Simulation summary

Li₆Sr₂PbO₆ in R3̄ | PBEsol | compression modulus 84 GPa
Ba10(O2)(PO4)6 in P-1 | r2SCAN | computed band gap Eg 3.28 eV
Sc₆FePd₂ in P6̄2m, compare: mixture | PBEsol | PBEsol equilibrium volume 19.17 Å3/atom | energy of formation ΔEf (GGA-PBEsol) -0.431 eV/atom | largest atomic magnetic moment calculated with the PBEsol functional 0.00 μ_B
NbMo₃B₄ in Cm | r2SCAN | compression modulus 309 GPa
Mg₂Cu in Fddd, (130) slab | r2SCAN | γ_surf 1.10 J/m^2
Rb₄NaVWO₄F₈ in Cm | r2SCAN+rVV10 | elastic shear modulus 22 GPa | Young's modulus E 56 GPa
SmMgSn in I4/mmm | r2SCAN | density 6.11 g/cm³ | decomposition energy (negative if stable) -61 meV atom⁻¹ | DOS at the Fermi level 0.37 per eV per atom
Li₂CaMgAl₂N₄ in P1̄ | PBEsol ΔSCF, scaled to measurement | estimated lowest 4f→5d absorption energy of Ce³⁺ 1.94 eV
costibite CoSbS in Pmn2₁, (110) slab, no spin | r2SCAN | γ_surf 0.76 J/m^2
K₂Cd₃Te₄ in Pm, (100) slab | r2SCAN+rVV10 (remark: may be polar) | γ_surf 0.44 J/m^2
Bi₅As₁₁O₂₃ in P1 | G0W0 with spin-orbit coupling | computed band gap Eg 3.62 eV
K₂CuAlAs₂ in Ibam | r2SCAN+rVV10 | compression modulus 34 GPa